Crystal & Space group & Theory & Remark & Calculated band gap [eV] & lab value \\
\hline
InPb$_{2}$Te$_{2}$Br & No. 63 & r²SCAN+rVV10 & without spin-orbit coupling & 0.06 & - \\
GdSc22AlTe12S24 & Pm & DFT-HSE06 & - & 1.54 & - \\
RuCu$_{7}$Bi$_{7}$NaO$_{8}$Se$_{8}$ & No. 6 & DFT-HSE06 & - & 0.79 & - \\
Ba$_{8}$Al$_{10}$O$_{41}$B$_{12}$ & No. 2 & DFT-HSE06 & - & 6.25 & - \\
Cd$_{3}$Te$_{2}$F$_{2}$ & No. 137 & G0W0 with spin-orbit coupling & - & 1.11 & - \\
PtSbAs & No. 29 & DFT-HSE06 & - & 0.37 & - \\
GeNb$_{3}$S$_{6}$ & No. 193 & DFT-r2SCAN & - & 0.00 & - \\
PdRe$_{4}$Mo$_{8}$Sb$_{2}$ & No. 139 & DFT-r2SCAN & - & 0.00 & - \\
WSnTiO$_{7}$ & No. 14 & r²SCAN+rVV10 & - & 2.21 & - \\
GeOsS & No. 19 & DFT-HSE06 & - & 1.61 & - \\
NiVB$_{3}$ & No. 63 & DFT-PBEsol & - & 0.00 & - \\
W$_{7}$PoO$_{24}$ & No. 1 & DFT-HSE06 & - & 1.80 & - \\
ZrBa$_{2}$Se$_{2}$S$_{2}$ & No. 139 & DD-r²SCANH with spin-orbit coupling & - & 1.42 & - \\
cubic lutetium dihydride & - & DFT-r2SCAN & - & 0.00 & band gap = 0 eV (cubic fluorite, metallic, no gap) \\
iridium monosilicide & No. 198 & DFT-HSE06 & - & 0.00 & - \\
Zr$_{17}$Li$_{28}$N$_{32}$ & No. 8 & DFT-HSE06 & - & 2.24 & - \\